Q: What does rev-vdW-DF2 give for spinel cadmium chromium sulfide?
A: The formation energy is -0.8 eV atom⁻¹.

Q: What does vdW-DF2 give for ErAu₂ (I4/mmm)?
A: The lattice constant a is 3.853 Å and the unit-cell edge length c is 9.277 Å.
Experiment gives it a = 3.665, c = 8.932 Å (CaC2 type).

Task: estimate the PBE+D3 result for K₂Mg(CO₃)₂ (potassium magnesium carbonate) (R-3m).
Answer: volume per atom 12 A^3/atom

Q: What does r2SCAN+rVV10 give for H-form tetraphosphorus decaoxide?
A: The volume per atom is 14 A^3/atom.
Experimentally, P4O10 (R3c) has a volume of 14.48 Å³/atom (diffraction).

Q: What does optB88-vdW give for orthorhombic iodine (Cmce)?
A: The P-wave velocity is 2.29 km s⁻¹, the transverse sound speed c_T is 1.32 km s⁻¹ and the Θ_D is 113 K.
As measured, it has a Debye temperature of 106 K (calorimetric, fitted to heat capacity curve).

Q: What does RPBE give for Sr₃Cr₂O₈ (R-3m)?
A: The magnetization M is 0.2 μB per atom.
Experiment gives Sr3Cr2O8 (monoclinic, orbitally ordered, C2/c) a saturation moment per atom of 0.1515 μB (single crystal, in a saturating field, 1.5 K, pulsed high-field magnetisation).

Q: What does PBE+D3 give for Bi₂MnTe₄ (manganese bismuth telluride) (R-3m) (remark: D3 may have made this false)?
A: The local spin moment on Mn is 4.17 μB.
Measurements on it find an ordered moment of 4.04 μB (for Mn, 10 K, neutron powder diffraction).

Task: estimate the r2SCAN0 result for spinel manganese thiochromite.
Answer: lattice constant a 10.159 Å
Measurements on it find a = 10.05 Å (spinel structure).

Q: What does r2SCAN+D4 give for CTGS (CTGS)?
A: The lattice constant a is 8.076 Å and the unit-cell edge length c is 4.968 Å.
In experiments on Ca3Ga3TaSi2O14 (P321), a = 8.112, c = 4.986 Å (diffraction).

Task: estimate the rev-vdW-DF2 result for Zn₂Mo₃O₈ (P6₃mc).
Answer: formation energy -1.9 eV atom⁻¹

Task: estimate the PBEsol result for Ba₆SbB₃S₁₂ (P2₁/c).
Answer: lattice constant a 12.768 Å, lattice parameter b 20.903 Å, unit-cell edge length c 8.278 Å and angle between the a and c axes 101.50 °

Q: What does B3LYP give for D8m pentamolybdenum trisilicide?
A: The magnetization M is 0.0 μB per atom.

Q: What does r2SCAN+D4 give for alpha-germanium selenide (Pnma)?
A: The formation energy is -0.2 eV atom⁻¹.
When it is measured, the formation enthalpy is -50.3 kJ/mol (298.15 K).

Q: What does CAM-B3LYP give for CsCeCdSe₃ (Cmcm) (on the r2SCAN+rVV10 structure)?
A: The calculated E_g is 5.7 eV.
As measured, it has a band gap of 2.4 eV (orthorhombic).

Q: What does LDA give for pyrite-type ruthenium(IV) oxide?
A: The magnetization M is 0.0 μB per atom.

Task: estimate the LDA result for CaSiN2 (Pbca).
Answer: volume per atom 12 A^3/atom
Measurements on it find a volume of 12.11 Å³/atom (150 K, diffraction).

Task: estimate the SCAN result for C (Fd-3m).
Answer: G (polycrystalline average) 558 GPa, Young's modulus (isotropic average) 1197 GPa, Poisson coefficient ν in the isotropic approximation 0.0724, single-crystal elastic constant C11 1137 GPa, single-crystal elastic constant C12 131 GPa and single-crystal elastic constant C13 131 GPa
Measurements on it find a shear modulus of 532.6 GPa (diamond, single crystal, GHz-ultrasonic interferometry), a Young's modulus of 1200 GPa (diamond, 298 K), a Poisson's ratio of 0.07 (diamond, 298 K), a C11 of 1076 GPa (diamond, 300 K) and a C12 of 124 GPa (diamond, single crystal, 298 K, adiabatic).

Task: estimate the LC-ωPBE result for CsTbCdSe₃ (Cmcm) (on the r2SCAN+rVV10 structure) (remark: 4f levels left out).
Answer: calculated direct band gap 7.73 eV
In experiments on it, the band gap is 2.6 eV (single crystal, (001) face).

Q: What does SCAN give for AlSb (aluminum antimonide) (F-43m)?
A: The lattice constant a is 6.166 Å.
When it is measured, a = 6.138 Å (zincblende, 300 K).

Task: estimate the B3LYP result for Ba₃Er₂P₄S₁₆ (Pbcn) (remark: 4f levels left out).
Answer: calculated E_g 3.9 eV

Q: What does PBEsol with its own U and V give for CaTaO₂N (calcium tantalum oxynitride) (Pmc2₁) (on the r2SCAN structure)?
A: The calculated E_g is 2.3 eV.
Experimentally, CaTaO2N (orthorhombic perovskite, Pnma) has a band gap of 2.47 eV (powder, UV-vis diffuse reflectance).

Task: estimate the revTPSS result for alpha-calcium.
Answer: lattice constant a 5.517 Å
Experimentally, Ca (Fm-3m) has a = 5.57 Å (fcc, 298 K).

Q: What does optB86b-vdW give for Ba4Ga4SnSe12 (P-421c)?
A: The lattice constant a is 13.705 Å and the unit-cell edge length c is 6.471 Å.
As measured, Ba4Ga4SnSe12 (P-421c) has a = 13.607, c = 6.51 Å (tetragonal).

Task: estimate the QSGW result for ilmenite-type sodium bismuthate (on the r2SCAN structure).
Answer: calculated direct band gap 4.34 eV

Task: estimate the r2SCAN+D3 result for tetragonal sodium borohydride (P4₂/nmc).
Answer: volume per atom 9 A^3/atom

Q: What does DD-RSH-CAM with spin-orbit coupling give for Ga₄SnSe₇ (Pc) (on the r2SCAN+rVV10 structure)?
A: The calculated E_g is 3.0 eV.
Measurements on it find a band gap of 2.55 eV (monoclinic, single crystal).

Task: estimate the B3LYP result for 3C-SiC (F-43m).
Answer: transverse optical phonon frequency at the Γ point 793 1/cm
When it is measured, the zone-centre TO phonon is 793 cm⁻¹ (3C (zincblende), inelastic X-ray scattering).

Q: What does MACE-MPA-0 (a learned potential that was trained on PBE), at its own relaxed structure and not DFT's give for Th₂S₃ (thorium sesquisulfide) (Pnma)?
A: The volume per atom is 23 A^3/atom.
When it is measured, the volume is 23.61 Å³/atom (diffraction).

Q: What does r2SCAN give for CsCl-type zirconium cobalt?
A: The local spin moment on Zr is 0.23 μB.

Q: What does r2SCAN+rVV10 give for PdIn (Pm-3m)?
A: The P-wave velocity is 4.24 km s⁻¹, the transverse sound speed c_T is 1.88 km s⁻¹ and the Θ_D is 239 K.

Q: What does optB88-vdW give for hafnium nickel tin half-Heusler?
A: The formation energy is -0.6 eV atom⁻¹.

Q: What does LDA give for Ni₃₁Si₁₂ (P321)?
A: The formation energy is -0.6 eV atom⁻¹.
In the lab, Ni31Si12 (P321) shows a formation enthalpy of -1850 kJ/mol, or -0.4459 eV/atom.